Computed values

* AgBr in No. 136: HSE calculated energy band gap 2.39 eV [measured: AgBr (Fm-3m): band gap 2.5 eV (powder, UV-vis diffuse reflectance)]
* Cu₂Ga₂ScZr in No. 187, on the lattice of YZrCu2Ga2: r²SCAN bulk resistivity × MFP, c direction 16.83 10⁻¹⁶ Ω m²
* TiNbNi in I4mm: vdW-DF3-opt2 average volume per atom 14.9 A^3/atom
* Cr₂Fe in No. 164, at 2.5 GPa: SevenNet-l3i5 (machine-learned potential) average volume per atom 11.2 A^3/atom
* BiO₅P in No. 15: TM harmonic mean of the directional hole effective masses 2.163 m0
* H2GaBr5 in P1: r2SCAN+D3(BJ) (remark: doubtful) harmonic mean of the directional hole effective masses 1.536 m0
* ordered Ga₀.₂₅Al₀.₇₅N in No. 12, -1.5% biaxial strain in the (001) plane: GGA-PBEsol E_strain 7.181 meV/atom, average in-plane normal stress (+ tensile, − compressive) -8.841 GPa
* Al₃CHf₆N₂ in No. 12: HSE calculated energy band gap 0.00 eV
* CdCu₂O₃ in No. 59: r²SCAN ΔHf -0.85 eV atom⁻¹
* Ba2HgCu in R3m: HSE density of electronic states g(E) within roughly 0.2 eV on either side of the Fermi level 0.825 states/eV per atom, average band velocity magnitude at EF 3.841 10⁵ m/s
* BaBr₆NiZn in No. 149: GGA-PBEsol magnetic moment per atom 0.22 μB per atom
* Sc₂SeSi in No. 166: HSE12 lowest optical phonon frequency at Γ (imaginary shown as negative) 158.4 cm^-1